{"compound": "calcium indate", "space_group": "Fd-3m, #227", "method": "r²SCAN", "formation energy per atom [eV per atom]": -2.25}
{"compound": "Cs2Sc5Th3As4Te6", "space_group": "R-3m, #166", "method": "r²SCAN", "formation energy per atom [eV per atom]": -1.48}
{"compound": "K12BaY13BiS25", "space_group": "P1, #1", "method": "r²SCAN", "formation energy per atom [eV per atom]": -2.14}
{"compound": "Y4Th2Zr3O14Cl2F2", "space_group": "P-3m1, #164", "method": "r2SCAN+rVV10", "formation energy per atom [eV per atom]": -3.85}
{"compound": "Ag5Fe4Ga3Se12", "space_group": "P1, #1", "method": "r²SCAN", "formation energy per atom [eV per atom]": -0.42}
{"compound": "LiCuAl", "space_group": "P3m1, #156", "method": "GGA-PBEsol", "formation energy per atom [eV per atom]": -0.23}
{"compound": "Ag3ScIn2Te6", "space_group": "I-42d, #122", "method": "r2SCAN+rVV10", "formation energy per atom [eV per atom]": -0.46}
{"compound": "manganese aluminate spinel", "expt.": "formation enthalpy = -2100 kJ/mol, or -3.11 eV/atom (298 K, thermochemical tables)", "method": "r2SCAN+U+rVV10", "formation energy per atom [eV per atom]": -3.02}
{"compound": "K2Cu2Ni3AlO12", "space_group": "C2/m, #12", "method": "r²SCAN", "formation energy per atom [eV per atom]": -1.30}
{"compound": "La2Cm4O11", "space_group": "P2_1/c, #14", "method": "r²SCAN", "formation energy per atom [eV per atom]": -3.23}
{"compound": "BaCuSi", "space_group": "P6_3/mmc, #194", "method": "r2SCAN+rVV10", "formation energy per atom [eV per atom]": -0.31}
{"compound": "SrHf12C3N12", "space_group": "C2/m, #12", "method": "r²SCAN", "formation energy per atom [eV per atom]": -1.69}
{"compound": "Zr3SiC2N2", "space_group": "P63mc", "method": "r²SCAN", "formation energy per atom [eV per atom]": -1.20}
{"compound": "Ca3Co2PdN2", "space_group": "P-4m2, #115", "method": "r²SCAN", "formation energy per atom [eV per atom]": -0.68}
{"compound": "NiAlCrO4", "space_group": "Imma", "method": "r2SCAN+U", "formation energy per atom [eV per atom]": -2.42}
{"compound": "Lu8Hf3Se18", "space_group": "C2", "method": "r2SCAN+rVV10", "formation energy per atom [eV per atom]": -1.89}
{"compound": "CuTiRuO6", "space_group": "Pc", "method": "r²SCAN", "formation energy per atom [eV per atom]": -1.66}
{"compound": "Ba32Y15AgO46(O2)F16", "space_group": "Cm, #8", "method": "r²SCAN", "formation energy per atom [eV per atom]": -3.38}
{"compound": "Zr6AuAl2", "space_group": "P-62m, #189", "method": "r2SCAN+rVV10", "formation energy per atom [eV per atom]": -0.39}
{"compound": "KMo14Sb4", "space_group": "P4/mmm, #123", "method": "r²SCAN", "formation energy per atom [eV per atom]": -0.02}
{"compound": "Ca4PBr5", "space_group": "P2_1/m, #11", "method": "r2SCAN+rVV10", "formation energy per atom [eV per atom]": -2.09}
{"compound": "(NH4)2Cd4ClF9", "space_group": "P21/m", "method": "r²SCAN", "formation energy per atom [eV per atom]": -1.61}
{"compound": "Mg3Pt3Au2B", "space_group": "C2/m", "method": "r²SCAN", "formation energy per atom [eV per atom]": -0.54}
{"compound": "RaNbO3", "space_group": "Amm2", "system": "no spin", "method": "r2SCAN+rVV10", "formation energy per atom [eV per atom]": -3.06}
{"compound": "CaBe8N6", "space_group": "I4/mmm, #139", "method": "r²SCAN", "formation energy per atom [eV per atom]": -1.09}
{"compound": "YSb5O14", "space_group": "P2_1, #4", "method": "r²SCAN", "formation energy per atom [eV per atom]": -1.75}
{"compound": "ScZr3Si4Te4", "space_group": "P4mm, #99", "method": "r2SCAN+rVV10", "formation energy per atom [eV per atom]": -0.90}
{"compound": "Hf3Ga2B4", "space_group": "P-3m1, #164", "method": "revTPSS", "formation energy per atom [eV per atom]": -0.81}
{"compound": "RbHf7Nb2N10", "space_group": "R-3m, #166", "method": "r²SCAN", "formation energy per atom [eV per atom]": -1.65}
{"compound": "Cd2SnSiAs4", "space_group": "I-4", "method": "r2SCANh", "formation energy per atom [eV per atom]": -0.21}
{"compound": "K2ZnZrSe3S", "space_group": "Pm", "method": "r2SCAN+rVV10", "formation energy per atom [eV per atom]": -1.42}
{"compound": "Ca10In2O13", "space_group": "P-1, #2", "method": "r2SCANh", "formation energy per atom [eV per atom]": -2.92}